DFT results

According to GGA-PBE, CoPd3Si4 (space group Pm) has a calculated density of 7.183 g/cm^3, an average nearest-neighbor distance of 2.376 Å, an a-axis lattice constant of 5.539 Å, a unit-cell parameter b of 3.359 Å, a cell length c of 6.096 Å and an interaxial angle β in the conventional cell of 90.34 degrees. In experiments on AgCuSe (eucairite) at ambient pressure, the density is 7.887 g/cm³ (X-ray density). According to GGA-PBEsol, AgCuSe (space group Cmcm, #63) (at 10 GPa) has a calculated density of 9.228 g/cm^3, an average nearest-neighbor distance of 2.586 Å, a minimum distance from Cu to its nearest neighbors of 2.457 Å, a longest Cu bond length in the first coordination shell of 2.457 Å and a relative volume change of -21.92 %. At the r²SCAN level, ZrWO5 (space group Pm, #6) shows a calculated density of 6.152 g/cm^3, an average nearest-neighbor distance of 1.897 Å, an a-axis lattice constant of 3.884 Å, a unit-cell parameter b of 3.794 Å, a cell length c of 6.553 Å and an interaxial angle β in the conventional cell of 96.98 degrees. According to GGA-PBEsol, ordered Al0.5Ga0.5P (space group Pmmn, #59) has a calculated density of 4.044 g/cm^3, an average nearest-neighbor distance of 2.516 Å, an a-axis lattice constant of 3.585 Å, a unit-cell parameter b of 5.038 Å, a cell length c of 7.214 Å and an average of the 6 shortest interatomic distances from the Al site of 2.516 Å. According to r²SCAN, WTaGeSi3 (space group Cm, #8) has a calculated density of 10.06 g/cm^3, an average nearest-neighbor distance of 2.637 Å, an a-axis lattice constant of 8.673 Å, a unit-cell parameter b of 3.271 Å, a cell length c of 6.548 Å and an interaxial angle β in the conventional cell of 112.0 degrees. According to GGA-PBE, Pt6PbSb (space group P4/mmm, #123) has a calculated density of 18.00 g/cm^3, an average nearest-neighbor distance of 2.871 Å, an a-axis lattice constant of 4.117 Å, a cell length c of 8.158 Å and an average of the 12 shortest interatomic distances from the Pt site of 2.902 Å. In the lab, NbN (P63/mmc) shows a = 2.967, c = 5.547 Å (δ', anti-NiAs type). In the lab, NbN (B1 (NaCl), Fm-3m) shows a density of 8.43 g/cm³. At the r²SCAN level, δ′-NbN (space group P6_3/mmc, #194) shows a calculated density of 8.332 g/cm^3, an average nearest-neighbor distance of 2.210 Å, an a-axis lattice constant of 2.970 Å, a cell length c of 5.579 Å and an average of the 6 shortest interatomic distances from the Nb site of 2.210 Å. In the lab, SnS (Fm-3m) shows a = 5.8 Å (diffraction). In the lab, SnS (orthorhombic, Pnma) shows a density of 5.08 g/cm³. According to GGA-PBE, NaCl-type SnS has a calculated density of 5.036 g/cm^3, an average nearest-neighbor distance of 2.918 Å, an a-axis lattice constant of 5.837 Å and an average of the 6 shortest interatomic distances from the S site of 2.918 Å. According to GGA-PBEsol, SrW6O18 (space group P6/mmm, #191) has a calculated density of 6.779 g/cm^3, an average nearest-neighbor distance of 1.937 Å, an a-axis lattice constant of 7.408 Å, a cell length c of 7.621 Å and an average of the 6 shortest interatomic distances from the Sr site of 2.656 Å. According to GGA-PBEsol, NiZnGe2 (space group P-3m1, #164) has a calculated density of 7.231 g/cm^3, an average nearest-neighbor distance of 2.411 Å, an a-axis lattice constant of 3.827 Å, a cell length c of 4.877 Å and an average of the 6 shortest interatomic distances from the Ge site of 2.535 Å. According to GGA-PBEsol, PtPdSi2 (space group Pmn2_1, #31) has a calculated density of 10.04 g/cm^3, an average nearest-neighbor distance of 2.428 Å, an a-axis lattice constant of 3.539 Å, a unit-cell parameter b of 5.563 Å, a cell length c of 6.008 Å and an average of the 10 shortest interatomic distances from the Pd site of 2.662 Å. According to GGA-PBEsol, SnAs2Se4 (space group I-4m2, #119) has a calculated density of 5.808 g/cm^3, an average nearest-neighbor distance of 2.672 Å, an a-axis lattice constant of 5.522 Å, a cell length c of 10.96 Å and an average of the 6 shortest interatomic distances from the As site of 2.727 Å. When GaSb (sphalerite, F-43m) at ambient pressure is measured, the density is 5.619 g/cm³. According to rVV10, GaSb (space group I4mm, #107) (at 1.5 GPa) has a calculated density of 6.052 g/cm^3, an average nearest-neighbor distance of 2.717 Å and an average of the 3 shortest interatomic distances from the Sb site of 2.808 Å. According to GGA-PBE, MgZnSn2O6 (space group R3) has a calculated density of 5.943 g/cm^3, an average nearest-neighbor distance of 2.060 Å, an a-axis lattice constant of 5.350 Å, a cell length c of 14.30 Å and an average of the 6 shortest interatomic distances from the Mg site of 2.145 Å. At the GGA-PBEsol level, NaTi2CSb (space group P4/mmm, #123) shows a calculated density of 5.219 g/cm^3, an average nearest-neighbor distance of 2.308 Å, an a-axis lattice constant of 4.196 Å, a cell length c of 4.563 Å and an average of the 4 shortest interatomic distances from the Sb site of 2.967 Å. According to GGA-PBE, MnFePtCo9 (space group P3m1, #156) has a calculated density of 9.968 g/cm^3, an average nearest-neighbor distance of 2.512 Å, an a-axis lattice constant of 5.081 Å, a cell length c of 6.230 Å and an average of the 12 shortest interatomic distances from the Co site of 2.542 Å. At the GGA-PBE level, ordered AlP0.8As0.2 (space group Imm2, #44) shows a calculated density of 2.594 g/cm^3, an average nearest-neighbor distance of 2.392 Å, an a-axis lattice constant of 3.925 Å, a unit-cell parameter b of 19.62 Å, a cell length c of 5.548 Å and an average of the 4 shortest interatomic distances from the Al site of 2.403 Å. Measurements on ZrSiO4 (phase not stated) find a density of 4.56 g/cm³ (theoretical density). At the GGA-PBEsol level, ZrSiO4 (space group Cmmm) shows a calculated density of 4.936 g/cm^3, an average nearest-neighbor distance of 1.852 Å, an a-axis lattice constant of 6.370 Å, a unit-cell parameter b of 6.550 Å, a cell length c of 2.956 Å and an average of the 6 shortest interatomic distances from the Zr site of 2.069 Å. At the r²SCAN level, Y4P2Te3 (space group P-43m, #215) shows a calculated density of 3.976 g/cm^3, an average nearest-neighbor distance of 2.903 Å, an a-axis lattice constant of 6.940 Å and an average of the 4 shortest interatomic distances from the P site of 3.005 Å. At the LDA level, FeCoPd2B4 (space group Pm) shows a calculated density of 8.884 g/cm^3, an average nearest-neighbor distance of 1.960 Å, an a-axis lattice constant of 3.950 Å, a unit-cell parameter b of 3.032 Å, a cell length c of 5.789 Å and an interaxial angle β in the conventional cell of 90.18 degrees. According to GGA-PBEsol, TiZr2NbN4 (space group Cmmm, #65) has a calculated density of 7.220 g/cm^3, an average nearest-neighbor distance of 2.194 Å, an a-axis lattice constant of 6.299 Å, a unit-cell parameter b of 8.861 Å, a cell length c of 3.125 Å and an average of the 6 shortest interatomic distances from the Ti site of 2.175 Å. According to LDA, Ge5SnN8 (space group I-4) has a calculated density of 6.050 g/cm^3, an average nearest-neighbor distance of 1.843 Å, an a-axis lattice constant of 6.859 Å, a cell length c of 6.930 Å and an average of the 4 shortest interatomic distances from the Sn site of 1.990 Å. At the GGA-PBE level, TaGe (space group P63/mmc) shows a calculated density of 9.447 g/cm^3, an average nearest-neighbor distance of 2.559 Å, an a-axis lattice constant of 4.484 Å, a cell length c of 5.119 Å and an average of the 4 shortest interatomic distances from the Ta site of 2.574 Å. At the GGA-PBE level, Mn3Co2Al3 (space group P-6m2, #187) shows a calculated density of 5.562 g/cm^3, an average nearest-neighbor distance of 2.407 Å, an a-axis lattice constant of 4.082 Å, a cell length c of 7.521 Å and an average of the 11 shortest interatomic distances from the Co site of 2.559 Å.